Calculated properties

According to PBE, zircon-type ScPO4 (I41/amd) (remark: doubtful) has an electron effective mass of 2.63 electron masses.
According to PBE, the Nb2SC MAX phase (11-20) surface (slab thickness = 8.2 Å) has a work function of 4.08 eV.
At the PBE level, a neutral Li vacancy in LiF (Fm-3m) (54-atom cell) shows a net spin moment of the cell of 1 μB and a largest spin moment on one atom of 0.077 μB.
At the PBE level, the CdHfAs2O8 (100) surface (I-4m2, tetragonal) (slab thickness = 3.4 Å) shows an ionization energy of 6.90 eV.
At the HSE06@PBE level, the Ga2PAs (11-20) surface (P3m1, trigonal) (slab thickness = 7.8 Å) shows a theoretical band gap of 2.17 eV. When bulk Ga2PAs (alloy, F-43m) is measured, the band gap is 2.0 eV (300 K).
At the PBE+D3(BJ) level, a 2D sheet of BiSbTe3 (Cm, monoclinic) (1L) shows an electron affinity of 4.26 eV.
At the PBE level, the Sn (0001) surface (P63/mmc, hexagonal) (H-terminated 15.3 Å slab) shows a work function of 4.57 eV.
According to PET-OMat-S (machine-learned potential), GeHfSn2Si2N8 (Pm, monoclinic) has a formation energy of -0.49 eV per atom.
According to MACE-MPA-0+D3(BJ) (machine-learned potential), a 2D sheet of HfSnS2Se2 (Pm, monoclinic) (2 ML) has a cleavage energy of 0.41 J/m².
At the PET-OMat-S (machine-learned potential) level, a neutral N vacancy (site 3 of 6) in InAl5N6 (Cm) (36-atom cell, from the pure elements) shows a formation energy of 4.59 eV.
According to r2SCAN, the (11-20) surface of Cs2O (R-3m) (10.7 Å film) (remark: doubtful: it includes the strain energy of another functional's geometry) has a surface energy of 0.21 J/m².
According to PBE, substitutional phosphorus on the silicon site in Ge3Si (R3m, rhombohedral) (1/7 substitution) (remark: doubtful: it includes the strain energy of another functional's geometry) has a substitution energy of 0.39 eV.